First-principles data

Task: estimate the rMS-RPBEl result for SrPt2SnAs (space group P21/m).
Answer: average volume per atom 21.4 A^3/atom

Task: estimate the SevenNet-l3i5 (machine-learned potential) result for ZrTiB (space group Cm, No. 8).
Answer: average volume per atom 15.0 A^3/atom

Q: What does PBEsol give for Pd2AuCu2 (space group C2/m, No. 12)?
A: The average volume per atom is 13.8 A^3/atom.

Q: What does PBEsol give for Y2RhNiAl (space group Imm2, No. 44)?
A: The average volume per atom is 18.9 A^3/atom.

Task: estimate the r²SCAN-L result for Zr6MnIn2 (space group P-62m, No. 189).
Answer: average volume per atom 21.6 A^3/atom

Task: estimate the PBEsol result for Co2Ag (space group P-3m1, No. 164).
Answer: average volume per atom 12.6 A^3/atom

Q: What does MACE-MPA-0 (machine-learned potential) give for Fe3PtAl4 (space group P4/mmm, No. 123)?
A: The average volume per atom is 12.4 A^3/atom.

Task: estimate the r2SCAN result for HfPt2Pb (space group P4/mmm, No. 123).
Answer: average volume per atom 19.0 A^3/atom

Task: estimate the r2SCAN result for Sc2CuGe2 (space group C2/m, No. 12).
Answer: average volume per atom 17.4 A^3/atom

Task: estimate the PBEsol result for Sc4ZrAg5 (space group P4/mmm, No. 123).
Answer: average volume per atom 19.4 A^3/atom

Q: What does PBEsol give for Sr2Si2S3O3 (space group Fmmm, No. 69)?
A: The average volume per atom is 14.6 A^3/atom.

Task: estimate the SOGGA result for Ni2Pd4Ge3 (space group Amm2, No. 38).
Answer: average volume per atom 13.6 A^3/atom

Task: estimate the EAM (force field) result for Ti2AgAl3 (space group Cmmm, No. 65) (remark: doubtful: it relaxed to a cell whose proportions differ from the given one's by over 8%).
Answer: average volume per atom 17.4 A^3/atom

Q: What does PET-MAD-S 1.6 (machine-learned potential) give for HfIr3 (space group Pm-3m, No. 221)?
A: The average volume per atom is 15.4 A^3/atom.
Measurements on it find a volume of 15.23 Å³/atom (diffraction).

Task: estimate the r2SCAN result for MgZn3S4 (space group Cm).
Answer: average volume per atom 20.3 A^3/atom

Task: estimate the r2SCAN result for BaSrRhGe (space group R3m, No. 160).
Answer: average volume per atom 35.3 A^3/atom

Task: estimate the MACE-MPA-0 (machine-learned potential) result for In2Al3O8 (space group C2/m).
Answer: average volume per atom 10.9 A^3/atom

Task: estimate the r2SCAN result for AlSiS3 (space group P-31m, No. 162).
Answer: average volume per atom 19.3 A^3/atom

Q: What does PBEsol give for CoNiAs (space group Pnma, No. 62)?
A: The average volume per atom is 11.8 A^3/atom.

Task: estimate the rVV10 result for magnesium telluride (space group R-3m, No. 166).
Answer: average volume per atom 33.5 A^3/atom
Experiment gives MgTe (P63mc) a volume of 33.00 Å³/atom (diffraction).

Q: What does r2SCAN give for CoAu5In4 (space group Cm, No. 8)?
A: The average volume per atom is 20.1 A^3/atom.

Q: What does LDA give for Fe6InGaB (space group P-6, No. 174)?
A: The average volume per atom is 11.4 A^3/atom.

Q: What does SevenNet-0 (machine-learned potential) give for Li2TaO3 (space group C2/m)?
A: The average volume per atom is 9.8 A^3/atom.

Q: What does PET-OMAD-S (machine-learned potential) give for Pb2SnSe3 (space group C2/m, No. 12)?
A: The average volume per atom is 27.7 A^3/atom.